Simulation summary

Formula; Space group; System; experiment; Method; Remark; Result
AlZnAuSc; F-43m, #216; -; -; HSE06; -; lowest zone-center optical phonon frequency (negative if imaginary) 104.0 cm-1
CuLaMgP2; P3m1, #156; -; -; LDA; -; incompressibility 89 GPa
Mg4AsPN6; Cm; -; -; rMGGAC; -; direction-averaged hole mass mh (harmonic mean) 1.332 m_0
Cu3Ni3Ru3NbTa2; P-1, #2; -; -; SevenNet-0 (machine-learned potential); doubtful: it relaxed to a cell whose proportions differ from the given one's by over 8%; V/N 14 Å³/atom
Ge9C; R3m; +0.8% uniaxial strain along [0001]; -; PBEsol; -; lowest zone-center optical phonon frequency (negative if imaginary) 46.84 cm-1
NiMn; R-3m; -; -; HSE06; -; total magnetic moment per atom 2.4 μB per atom
Tl3Sr2BaS3Cl3; Cm, #8; +1% (001) biaxial strain; -; HSE06; -; computed VBM–CBM gap 3.4 eV
GaIrMn; I4mm, #107; -; -; PET-OMat-S (machine-learned potential); "not the ground state; without LO-TO splitting"; highest phonon wavenumber at q = 0 (without LO–TO splitting) 265 cm-1
MgRb2I4; I4/mmm, #139; -; -; LDA; -; direction-averaged hole mass mh (harmonic mean) 1.384 m_0
VCuPd2; P4/mmm; -; -; PBEsol; -; "electronic density of states near the Fermi level (within about 0.4 eV) 0.854 states/eV per atom; max. Γ phonon freq. (computed cell) 266.1 cm-1"
monoclinic HfO2; P21/c, #14; +1% (010) biaxial strain; -; PBEsol; -; "energy relative to the unstrained structure 1.779 meV per atom; half-trace of the in-plane stress tensor (compression negative) 2.803 GPa"
SnSrP2O8; P-3, #147; -; SnSrP2O8 (C2/c): volume 13.23 Å³/atom (293 K, diffraction); r²SCAN; -; V/N 13 Å³/atom
MgAg2GeTe4; I-42m; -; -; LDA; -; ΔHf -0.2 eV/atom
WTa2O8; Cm, #8; -; -; PBEsol; -; "lowest zone-center optical phonon frequency (negative if imaginary) -160.6 cm-1; average electronic part of the relative permittivity 5.738; static refractive index n(0) averaged over directions 2.396"
In3Ga5Se5S3; P3m1; +1.5% biaxial strain in the (0001) plane; -; MACE-MPA-0+D3(BJ) (machine-learned potential); -; "energy relative to the unstrained structure 3.662 meV per atom; half-trace of the in-plane stress tensor (compression negative) 1.508 GPa"
Au3AgBa4Sb4; C2, #5; -; -; PET-MAD-S 1.6 (machine-learned potential); -; ΔHf -1.0 eV/atom